Calculated properties

crystal; symmetry; system; theory; remark; magnetic moment per atom [μB per atom]; lab value
Ni7Cu5; Pmm2; -; HSE; -; 0.41; -
Fe₃Sn; -; (10-10) film, ~9 Å thick, outermost Sn replaced by Pb; MS-PBEl; -; 1.83; -
Ni4ZnO5; C2/m; (100) surface, 4.3 Å film; GGA-PBEsol; "not the ground state; doubtful"; 0.23; -
tetragonal CoCu₂Al₂(110); I4mm; 8.4 Å thick film; r²SCAN+rVV10; -; 0.26; -
VPd3; Pm-3m; -; r²SCAN+rVV10; -; 0.35; -
rhombohedral MnFe₄(0001); R-3m; 12.1 Å thick film; GGA-PBEsol; -; 1.89; -
MnCuGa; P-62m; (10-10) surface, 14.1 Å film; vdW-DF-cx; -; 1.14; -
W₂Mo; -; (101) film, ~12 Å thick ({310} of the parent cubic lattice), outermost W replaced by Cr; r²SCAN; doubtful; 0.36; -
L12 PtNi3; Pm-3m; (111) surface, 8.3 Å film; HSE; doubtful; 0.90; -
Mn3Ge2; R-3m; -; LDA; -; 1.00; -
tetragonal dicobalt boride (Co₂B); I4/mmm; -; optB88-vdW; -; 0.40; Co2B (I4/mcm): saturation moment per atom = 0.5222 μB (single crystal, easy-axis spontaneous magnetization from Arrott-Belov plots)
tetragonal VCo₄Al₅(101); P4/mmm; 11.0 Å thick film; r²SCAN; doubtful; 0.26; -
orthorhombic K₂Pd₂CoS₄(110); Fmmm; 10.5 Å thick film; r²SCAN; -; 0.22; -
cubic V₆AlSn; Pm-3; -; GGA-PBEsol; -; 0.16; -
SmMnSi; P4/nmm; (100) surface, 3.9 Å film; PBEsol+SOC; -; 2.98; -
Ir5Pt3Ni2; Cm; -; GGA-PBEsol; -; 0.05; -